- Ag4Ge2S4TeSe in Cm, #8, biaxially strained by -1% in the (001) plane: GW (G₀W₀@r2SCAN) theoretical electronic band gap 1.32 eV
- chalcopyrite GaAgSe2, [110]–[001] shear strain: +1.5%: HSE06 average nearest-neighbour interatomic distance 2.481 Å, shortest bond length from Ag to its first coordination sphere 2.658 Å, distance from silver to the furthest atom in its first coordination sphere 2.670 Å
- InVSbF6 in P3, #143, 120-degree spiral spin configuration: PBEsol magnetization M 0.00 Bohr magnetons per atom
- Cu3I2ClBr6 in C2/m, #12: SOGGA theoretical electronic band gap 0.00 eV
- Bi2InTe4 in R-3m, #166, ordered, space group R-3m, 20% unlike pairs: r2SCAN+D3(BJ) D(E) averaged from about 0.4 eV below to about 0.4 eV above EF 0.305 states/eV per atom, energy relative to the R-3m ordering with 40% unlike pairs 20.56 meV per atom
- Pb2TiCaO6 in P4mm, #99: r2SCAN density ρ 7.047 g/cm^3, average nearest-neighbour interatomic distance 2.071 Å, lattice parameter a 3.905 Å, c-axis lattice parameter 9.245 Å, average Ca-site bond length (12 nearest neighbors) 2.886 Å
- MnTiO3 in R3c, #161: HSE06 (remark: not the ground state) magnetization M 1.00 Bohr magnetons per atom
- pyrite-type PtN2, biaxially strained by +0.8% in the (001) plane: r2SCAN+D3(BJ)+SOC atomic volume 9.4 A^3/atom
- LuCu2Al3 in P6/mmm: rMS-RPBEl D(E) averaged from about 0.2 eV below to about 0.2 eV above EF 0.262 states/eV per atom
- cubic Laves phase Co2Zr: BLYP (remark: doubtful: it includes the strain energy of another functional's geometry) formation enthalpy -0.30 eV/atom; vs expt.: formation enthalpy -107 kJ/mol (298 K, direct synthesis calorimetry)
- Bi2NiZr6 in P-62m, #189: HSE06 theoretical electronic band gap 0.00 eV
- Al6NiPtTi4 in Imm2, #44: vdW-DF-cx D(E) averaged from about 0.4 eV below to about 0.4 eV above EF 0.707 states/eV per atom
- h-Al2Ti, at 4.5 gigapascals: r2SCAN theoretical electronic band gap 0.00 eV
- ordered GeSe0.75Te0.25 in Pm, #6: HSE06 (remark: doubtful: it includes the strain energy of another functional's geometry) formation enthalpy -0.15 eV/atom
- PtRuY in Imma, #74: PET-OMat-S (machine-learned potential) isotropic shear modulus μ (Hill approximation) 63.51 GPa, modulus of elasticity (Hill average) 167.7 GPa, νH 0.320, vL (polycrystal) 4.550 km s⁻¹, vt (polycrystal) 2.341 km s⁻¹, elastic-constant Debye temperature TD 295.7 K
- Ga2O2ClBr in Pmm2, #25: r2SCAN+D3(BJ) theoretical lowest direct band-gap energy E_dir 3.438 eV